DFT results

When orthorhombic GdNb₂Fe₁₀ in Immm, orthorhombic is calculated with PBE+U, the cell length a is 4.760 angstrom, the b lattice parameter is 8.641 angstrom and the unit-cell parameter c is 8.731 angstrom.
When CeTi2Ga2Sb in P4mm is calculated with PBE, the ΔE_f is -0.28 eV/atom.
When IrPd3 in P-6m2 is calculated with LDA, the density of states at the Fermi energy is 1.779 states/eV per atom.
When tetragonal Ba₂RuNbO₆ in P4/mmm, tetragonal is calculated with LDA, the D(E) averaged from about 0.2 eV below to about 0.2 eV above E_F is 0.413 states/eV per atom, the spin polarization near the Fermi level is -2.22 % and the maximum atom-resolved spin moment is 0.324 μ_B.
We ran non-SCC DFTB (tight binding) on SiO2 in P6422 (+2.4% uniaxial strain along [1-100]) and found that its E(ε) − E(0) is 2.919 meV per atom and its axial stress under uniaxial loading (tensile positive) is 3.066 GPa.
When HfWO4 in Cmmm (-0.5% biaxial strain in the (001) plane) is calculated with PET-OMAD-S (machine-learned potential), the average volume per atom is 11.8 A^3/atom.
When trigonal TiSSe in P3m1, trigonal is calculated with PBE+D3(BJ), the D(E) averaged from about 0.4 eV below to about 0.4 eV above E_F is 0.400 states/eV per atom.
When monoclinic Hf₃TaTi₄Si₈ in Pm, monoclinic is calculated with PBE (remark: doubtful: the average over energy may be far from the value at the Fermi level itself, and can even change the other way), the D(E) averaged from about 0.4 eV below to about 0.4 eV above E_F is 0.369 states/eV per atom.
We ran EAM (force field) on CoFe in Pm-3m (-1% uniaxial strain along [111]) and found that its E(ε) − E(0) is 1.170 meV per atom and its axial stress under uniaxial loading (tensile positive) is -3.354 GPa.
We ran WC on cubic perovskite lanthanum aluminum oxide (shear strain of +2.25% between the [001] and [110] directions) and found that its directionally averaged hole effective mass (harmonic mean) is 0.913 m_0, its E(ε) − E(0) is 2.799 meV per atom and its shear stress component is 3.680 GPa.
When monoclinic Sc₄AlGaN₆ in C2/m, monoclinic (+2.4% equibiaxial strain in (001)) is calculated with r2SCAN (remark: without LO-TO splitting), the highest phonon wavenumber at q = 0 (without LO–TO splitting) is 650 cm-1.
When cubic Ir₃CdN in Pm3̄m, cubic is calculated with PBE, the cell length a is 4.143 angstrom, the density is 16.42 g/cm^3 and the average distance from each atom to its closest neighbor is 2.243 angstrom.
When monoclinic Hf₄CoCu in C2/m, monoclinic (under uniaxial strain of +1.5% in the [010] direction) is calculated with PBE, the longest Cu bond length in the first coordination shell is 3.228 angstrom and the average lateral strain is -0.497 %.
Experiment gives unstrained BaB6 (Pm-3m) a volume of 11.11 Å³/atom (diffraction). When BaB6 in Pm-3m (-3.6% biaxial strain in the (110) plane) is calculated with PBE, the average volume per atom is 10.5 A^3/atom.
We ran r2SCAN on CuAuRe2O8 in I-4 and found that its average volume per atom is 13.1 A^3/atom.
We ran PBEsol on cubic MgHgIn₄S₈ in F4̄3m, cubic (+4.5% equibiaxial strain in (110)) and found that its directionally averaged hole effective mass (harmonic mean) is 0.886 m_0, its E(ε) − E(0) is 32.17 meV per atom and its average in-plane stress (σ_xx + σ_yy)/2 (tensile > 0) is 4.917 GPa.
When HfZrO4 in P-4m2 (+4.5% shear strain between [001] and [110]) is calculated with PBEsol (remark: without LO-TO splitting), the highest phonon wavenumber at q = 0 (without LO–TO splitting) is 658 cm-1.
We ran PBEsol on hexagonal KHgSb in P6₃/mmc, hexagonal (uniaxially strained by -4.5% along [11̄00], zero transverse strain) and found that its E(ε) − E(0) is 17.04 meV per atom and its axial stress under uniaxial loading (tensile positive) is -3.729 GPa.
We ran PBE on trigonal GaAl₂P₂N in P3m1, trigonal (remark: without LO-TO splitting) and found that its highest phonon wavenumber at q = 0 (without LO–TO splitting) is 646 cm-1.
We ran rSCAN on fluorite-type cobalt disilicide in Fm3̄m, cubic (-2% equibiaxial strain in (001)) and found that its D(E) averaged from about 0.2 eV below to about 0.2 eV above E_F is 0.322 states/eV per atom and its Fermi velocity averaged over the Fermi surface is 7.848 10⁵ m/s.
When cadmium thiochromite thiospinel is calculated with PBEsol (remark: doubtful: it includes the strain energy of another functional's geometry), the ΔE_f is -0.71 eV/atom.
When a sheet of WCrO6 is calculated with PBE (remark: doubtful), the E_vac − E_CBM is 6.91 eV.
We ran LDA on trigonal MgCd₂S₂Se in P3m1, trigonal (-2.4% equibiaxial strain in (112̄0)) and found that its E(ε) − E(0) is 7.803 meV per atom and its average in-plane stress (σ_xx + σ_yy)/2 (tensile > 0) is -2.063 GPa.
We ran SevenNet-l3i5 (machine-learned potential) on trigonal K₃As₅O₉ in P31m, trigonal and found that its average volume per atom is 20.9 A^3/atom.
We ran PBEsol on rhombohedral InNO₃ in R3m, rhombohedral (in the unit cell of AgNO₃) and found that its G_H is 8.93 GPa, its Hill-averaged Young's modulus is 24.64 GPa, its Poisson's ratio (Hill) is 0.380, its speed of sound (longitudinal, polycrystalline) is 3.159 km/s, its shear sound speed (polycrystalline) is 1.390 km/s and its Debye temperature from elastic wave velocities is 200.2 K.
Measurements on CdTe (F-43m) find a hole mass of 0.72 mₑ (of the heavy hole). We ran PW91 on wurtzite CdTe in P63mc and found that its directionally averaged hole effective mass (harmonic mean) is 0.165 m_0.
We ran SevenNet-0 (machine-learned potential) on rhombohedral In₂GaAlO₆ in R3, rhombohedral and found that its elastic constant C44 is 62.34 GPa, its Poisson's ratio (Hill) is 0.324, its speed of sound (longitudinal, polycrystalline) is 6.523 km/s, its shear sound speed (polycrystalline) is 3.329 km/s and its Debye temperature from elastic wave velocities is 495.8 K.
We ran MACE-MPA-0 (machine-learned potential) on trigonal Mg₃Cd₂Zn₃O₈ in P3m1, trigonal (under uniaxial strain of -3% in the [11̄00] direction) and found that its E(ε) − E(0) is 3.679 meV per atom and its axial stress under uniaxial loading (tensile positive) is -2.917 GPa.
When orthorhombic AuAlSn₂O₆ in Pmm2, orthorhombic (under an applied pressure of 5 GPa) is calculated with PBEsol, the average volume per atom is 12.3 A^3/atom.
When tetragonal TeMoO₆ in P4/mmm, tetragonal (under an applied pressure of 4.5 GPa) is calculated with PBEsol, the average volume per atom is 13.3 A^3/atom.
When LiGaNb2O6 in Pmm2 (at 8 GPa) is calculated with PBEsol, the theoretical energy band gap is 0.00 eV.
When monoclinic HfZr₂TiO₈ in Pm, monoclinic (-1.2% equibiaxial strain in (001)) is calculated with PET-MAD-S 1.6 (machine-learned potential), the average volume per atom is 11.2 A^3/atom.